First-principles data

Calculations on HgCdS2 (P3m1, #156) (+1.6% biaxial strain in the (10-10) plane) with PET-MAD-S 1.6 (machine-learned potential) yield a volume of 26 Å³ per atom. With r2SCAN+D3(BJ), we obtain for tin dioxide (SnO2) (Fd-3m, #227) a computed bandgap of 2.6 eV. When SnO2 (rutile, P42/mnm) is measured, the band gap is 3.59 eV. Calculations on FeAgC2O6 (R-3, #148) with DFT-r2SCAN (remark: not the ground state) yield a max. atomic spin moment ms of 3.974 Bohr magnetons. With DFT-PBE, we obtain for silver chromium diselenide (AgCrSe2) (R3m, #160) (+3% biaxial strain in the (11-20) plane, other dimensions held) a max. atomic spin moment ms of 2.841 Bohr magnetons, an energy difference ΔE with respect to the unstrained lattice of 17.09 meV atom⁻¹ and a direction-averaged in-plane stress σip (positive for tension) of 4.125 GPa. Experimentally, unstrained AgCrSe2 (R3m) has an ordered moment of 2.7 μB (for Cr, neutron diffraction). With DFT-PBEsol, we obtain for zinc indium sulfide (ZnIn2S4) (I-4, #82) (on the lattice of ZnGa2S4) a computed bandgap of 1.5 eV. In the lab, unstrained ZnIn2S4 (phase not stated) shows an optical gap of 2.47 eV (powder, direct Tauc plot, sample DI-120 prepared at 120 C, diffuse reflectance). With DFT-PBE, we obtain for Zr3HfO8 (Pmmm, #47) (at 3 GPa) a volume of 11 Å³ per atom. Calculations on germanium monosulfide (GeS) (Cmcm, #63) with r2SCAN+rVV10 (remark: doubtful) yield a computed Eg (direct) of 1.135 eV. When GeS (Pnma) is measured, the smallest direct gap is 1.6 eV (single crystal, room-temperature absorption). With DFT (LDA), we obtain for HgMgTe2 (R-3m, #166) (remark: doubtful: it includes the strain energy of another functional's geometry) an energy relative to the ordered P4/mmm structure of 63.52 meV atom⁻¹. Calculations on Ga3AlAsP3 (R3m, #160) with DFT-r2SCAN yield an electron band mass of 0.36 m_e. Calculations on NiCa2H4 (Cmmm, #65) with PET-OMat-S (machine-learned potential) yield a volume of 13 Å³ per atom. With PET-MAD-S 1.6 (machine-learned potential), we obtain for Ir3LaSi2 (P6/mmm, #191) (remark: without LO-TO splitting) a top zone-centre optical mode of 388 cm-1. Calculations on Sn3CdS4 (R-3m, #166) with PET-MAD-S 1.6 (machine-learned potential) yield an enthalpy of formation of -0.5 eV per atom. With DFT-PBE, we obtain for TiNb2MoCo8 (P-4m2) (+1% biaxial strain in the (100) plane) a net magnetization of 0.4 μB/atom. Calculations on VHfO4 (P21/c, #14) with WC yield a net magnetization of 0.2 μB/atom. With DFT-PBE, we obtain for GaInSe2 (I222, #23) (+1% uniaxial strain along [010], other dimensions held) a computed bandgap of 0.0 eV. Calculations on AlIn2PSb2 (I-4m2, #119) with PET-MAD-S 1.6 (machine-learned potential) yield an incompressibility of 51 GPa. Calculations on Ge2Si (Cmcm) with DFT-HSE06 yield a computed Eg (direct) of 0.675 eV. With DFT-HSE06, we obtain for 2H-tin disulfide (-1% uniaxial strain along [1-100]) a computed bandgap of 1.9 eV. As measured, unstrained SnS2 (hexagonal, P-3m1) has a band gap of 2.3 eV. Calculations on NbRu (P4/mmm) (+0.5% uniaxial strain along [110]) with DFT-PBEsol yield a density of states N(E) averaged over approximately EF ± 0.2 eV of 1.156 states/eV per atom, a Fermi-surface average of vF of 4.661 10⁵ m/s, an energy difference ΔE with respect to the unstrained lattice of 0.121 meV atom⁻¹ and a uniaxial stress (+ tensile, − compressive) of 0.848 GPa. With MS2, we obtain for a two-dimensional structure of germanium selenide (GeSe) a computed bandgap of 1.0 eV. Calculations on MoW2N3 (P-6m2, #187) (+2% biaxial strain in the (0001) plane) with AM05 yield a density of states N(E) averaged over approximately EF ± 0.2 eV of 0.532 states/eV per atom, an energy difference ΔE with respect to the unstrained lattice of 16.35 meV atom⁻¹ and a direction-averaged in-plane stress σip (positive for tension) of 13.16 GPa. With DFT-r2SCAN, we obtain for rock-salt KCl (Fm-3m) (at 1 GPa) a melting temperature Tm of 1142 K. Measurements on KCl (cubic, Fm-3m) at ambient pressure find a melting point of 1045 K. With MACE-MPA-0 (machine-learned potential), we obtain for RuTiSr2O6 (I4/m, #87) (-2.4% biaxial strain in the (100) plane) an energy difference ΔE with respect to the unstrained lattice of 11.72 meV atom⁻¹ and a direction-averaged in-plane stress σip (positive for tension) of -6.391 GPa. With DFT-r2SCAN, we obtain for Pt4GeSi3 (Cmc21) an enthalpy of formation of -0.6 eV per atom. Calculations on ZrMnNi2 (Amm2) with DFT-PBEsol yield an enthalpy of formation of -0.1 eV per atom. Calculations on Cd2MgO3 (P-3m1, #164) (+1% biaxial strain in the (0001) plane) with DFT-PBE yield a volume of 12 Å³ per atom. With DFT-r2SCAN, we obtain for TlPbCrF6 (P-31c) a net magnetization of 0.3 μB/atom. With DFT-PBE, we obtain for zirconium trisulfide (ZrS3) (P21/m, #11) a computed bandgap of 1.0 eV. When it is measured, the optical gap is 2.17 eV (monoclinic, single crystal, optical transmission). Calculations on Zn5CdO6 (P3m1, #156) with DFT-PBEsol yield a computed bandgap of 0.2 eV. Calculations on SnTi2Pb3O9 (P4mm, #99) (-2% biaxial strain in the (100) plane) with DFT-PBEsol yield a unit-cell edge length c of 12.18 Å, a density of 8.626 g/cc, an average nearest-neighbor distance ⟨dNN⟩ of 2.047 Å, a d_min(Pb–first shell) of 2.506 Å, a d_max from Pb to its first coordination shell of 3.070 Å and a strain along the (100) plane normal of 1.661 %. With SevenNet-l3i5 (machine-learned potential), we obtain for H3Cu2O3Br (R-3m) an elastic modulus C11 of 84.54 GPa, an elastic modulus C12 of 47.72 GPa, an elastic modulus C13 of 55.37 GPa, an elastic modulus C33 of 86.16 GPa and an elastic modulus C44 of -16.38 GPa. With DFT-HSE06, we obtain for GeSiO4 (C2221, #20) a computed Eg (direct) of 6.321 eV.